Calculations on RuZn (Pm-3m) with r2SCAN meta-GGA yield a ρ_calc of 10.25 g/cm^3, an E_hull (compound itself excluded from the hull) of 207 meV atom⁻¹, an atomization energy per atom of 3.79 eV/atom and a density of states at the Fermi level of 0.68 per eV per atom.
With r2SCAN meta-GGA, we obtain for CoSn (P6/mmm) a LSPR quality factor −ε′/ε″ (λ = 633 nm) of 0.00, an optical reflectivity at a wavelength of 633 nm of 41 % and a daylight transmission through a film of thickness 10 nm of 41 %.
With an independent-particle absorption spectrum (r²SCAN, shifted to HSE06's gap), we obtain for PtGeS (Pca2₁) an independent-particle electronic dielectric constant of 14.76, a Δn(ω→0) in the IPA of 0.027, an independent-particle refractive index in the long-wavelength limit of 3.84, a spread of the absorption onset energy E_onset between polarisations of 0.00 eV and a calculated offset of the absorption edge above Eg of 0.58 eV.
Calculations on NaPt₃AlGe (Imm2) with r2SCAN meta-GGA yield a V/N of 17.4 A^3/atom.
Calculations on In2Pb4Sn (P-1) with r²SCAN+rVV10 yield a ΔHf of 0.04 eV/atom.
With r2SCAN meta-GGA, we obtain for antiperovskite Mn3PtN (Pm-3m) a V/N of 12.7 A^3/atom. Experiment gives Mn3PtN (Pm-3m) a volume of 12.53 Å³/atom (diffraction).
Calculations on TiPdSi (Pnma) with r2SCAN meta-GGA yield a root-mean-square band velocity at EF of 2.26 10⁵ m/s.
Calculations on bismuth trifluoride (Imm2) with vdW-DF-cx yield a ΔHf of -2.42 eV/atom. In the lab, BiF3 (cubic, Fm-3m) shows a formation enthalpy of -910.4 kJ/mol (298 K).
With r2SCAN meta-GGA, we obtain for AgCu₂PSe₃S (Pmn2₁) a ρ_calc of 5.31 g/cm^3, an E_hull (compound itself excluded from the hull) of 4 meV atom⁻¹ and an atomization energy per atom of 3.30 eV/atom.
With r2SCAN meta-GGA, we obtain for spinel zinc gallate a net magnetic moment μ of 0.00 μ_B/atom.
With a calculation of effective masses (r²SCAN on HSE06's structure, without spin-orbit coupling), we obtain for chalcopyrite copper gallium diselenide (I-42d) a magnitude of the exchange splitting of the valence band edge of 0.00 eV and an average effective mass of the heavier carrier (r2SCAN) of 0.66 m₀.
Calculations on BaHgI₂ (Fm-3m) with r²SCAN+rVV10 yield a static k value of 14.9.
With r2SCAN meta-GGA, we obtain for Ba₃CaIr₂O₉ (P-3m1) a ΔR between polarizations at 633 nm of 2 points, a ratio of the second-largest to the largest principal plasma energy of 1, a mean imaginary relative permittivity ε″ due to interband transitions in the 800–2500 nm range of 4.8, an average C_abs/V of a small sphere in water (λ = 700–1350 nm) of 10.0 μm² per μm³ and an average C_abs/V of a small sphere in water (λ = 400–700 nm) of 11.3 μm² per μm³.
Calculations on KNbS₂ (P6₃/mmc) (start: r²SCAN) with GW (G0W0 from r²SCAN) yield a calculated band gap of 1.38 eV.
With r²SCAN+rVV10, we obtain for LiTiNiGa (F-43m) a V/N of 12.4 A^3/atom.
Calculations on Sr2WO5 (Pna21) with r2SCAN meta-GGA yield a ρ_calc of 6.63 g/cm^3, an E_hull (compound itself excluded from the hull) of 4 meV atom⁻¹ and an atomization energy per atom of 6.18 eV/atom.
With phonons alone in r²SCAN, at 300 K, we obtain for MgRh3Al2 (P-3m1) a r2SCAN electron mean free path at 300 K of 59.1 nm.
With r²SCAN+rVV10, we obtain for NiAs-type titanium monotelluride (P6₃/mmc) (remark: the magnetic order is undecided) a net magnetic moment μ of 0.04 μ_B/atom.
With r²SCAN with independent particles and HSE06's gap, where absorption reaches 1 per μm, we obtain for NaMg4AlP4 (C2/m) (gap: HSE06, wavelength: 450, thickness: 500) (remark: 0.37 eV above the gap) a photon energy at α = 1 × 10⁴ cm⁻¹ of 1.84 eV.
Calculations on ZrCuSiAs-type LaMnAsO (P4/nmm) with r2SCAN meta-GGA yield a highest magnetic moment on any atom of 3.91 μB, a magnetization of 0.00 T and an energy of the lowest non-ferromagnetic order relative to the ferromagnetic state of -475 meV per magnetic atom. Experiment gives it an ordered moment of 3.34 μB (ZrCuSiAs type, for Mn, neutron scattering).
Calculations on Ga₂AsSeI (Pmn2₁) with rev-vdW-DF2 yield a ρ_calc of 4.97 g/cm^3 and an E_hull (compound itself excluded from the hull) of -1 meV atom⁻¹.
With r2SCAN meta-GGA, we obtain for Rh2Te3 (P-31m) (remark: the magnetic order is undecided) an energy of the lowest non-ferromagnetic order relative to the ferromagnetic state of 1 meV per magnetic atom.
With HSE06 hybrid DFT, we obtain for ScPS4 (P-1) a calculated smallest valence-to-conduction band separation at the same k-point of 2.89 eV.
Calculations on Sr₂Cd₂Zn (Immm) with r2SCAN meta-GGA yield a V/N of 29.8 A^3/atom.